* orthorhombic Cu2CaSiS4 (Pmn21, no. 31): r2SCAN formation energy -1.00 eV/atom
* orthorhombic ZrYLiO4 (Cmc21, no. 36): r2SCAN net magnetic moment 0.00 μB/atom
* MgHfBi (P4/nmm): PBE density 9.34 g/cm³, energy above competing phases -70 meV/atom, cohesive energy 3.73 eV/atom, states at Fermi level 0.28 per eV per atom
* rhombohedral Pt3Ca2O8 (R-3m, no. 166): HSE06 computed band gap 2.92 eV
* Zr2Cu (I4/mmm): r2SCAN volume 19.3 Å³/atom; vs experiment: volume = 19.33 Å³/atom (diffraction)
* hexagonal SnNi (P63/mmc, no. 194): r2SCAN shear modulus 54 GPa, Young's modulus 143 GPa
* hexagonal CuMn4Ge3O (P6322, no. 182): r2SCAN density 6.91 g/cm³, cohesive energy 3.89 eV/atom, states at Fermi level 0.299 per eV per atom
* trigonal Ni2CoSc3Sb3 (P3m1, no. 156): r2SCAN net magnetic moment 0.00 μB/atom
* SrCaFe2O5 (C2): PBE+U largest atomic moment 3.77 μB, magnetisation 0.00 T, lead of parallel spins over the best other order -275 meV per magnetic atom
* NaCu3S2 (C2/m): r²SCAN, of the electrons alone, at long wavelengths refractive index 2.838, birefringence 0.578
* hexagonal Sc2CBi (P63/mmc, no. 194): r2SCAN formation energy -0.78 eV/atom
* tetragonal CrCaO2 (P4/mmm, no. 123): HSE06 computed least direct gap 2.78 eV, density 4.24 g/cm³, energy above competing phases 41 meV/atom
* rhombohedral rubidium iodate (R3m, no. 160): PBE density 4.31 g/cm³, energy above competing phases -133 meV/atom, cohesive energy 3.21 eV/atom; vs experiment: density = 4.56 g/cm³
* tetragonal TiCaLi2O4 (I-42m, no. 121): HSE06 net magnetic moment 0.00 μB/atom
* cubic Be4AgLi (F-43m, no. 216): r2SCAN volume 10.1 Å³/atom
* monoclinic Fe2NBr3 (C2/m, no. 12): r²SCAN+U+rVV10 density 3.97 g/cm³
* MnFeO(AsO4) (C2/c): a test of r²SCAN+U's magnetic order (no splitting calculated) mean altermagnetic splitting in HSE06 0.000 eV
* Gd2CI (R-3m): r2SCAN largest atomic moment 7.06 μB, magnetisation 1.81 T, size of the spin polarisation at Fermi level 16 %, lead of parallel spins over the best other order 8 meV per magnetic atom
* KLi2As (R-3m): r²SCAN+rVV10 net magnetic moment 0.00 μB/atom
* rhombohedral VPbBaI6 (R3, no. 146): PBE formation energy -0.96 eV/atom
* trigonal Tc2Fe2Ni2O9 (P-3c1, no. 165): r²SCAN+U density 6.06 g/cm³, energy above competing phases 49 meV/atom
* LiLaMo2O8 (C2): r2SCAN net magnetic moment 0.00 μB/atom
* tetragonal CuCsF4 (I4/mcm, no. 140): HSE06 computed band gap 3.25 eV
* orthorhombic MnSiB (Pnma, no. 62): r2SCAN net magnetic moment 0.00 μB/atom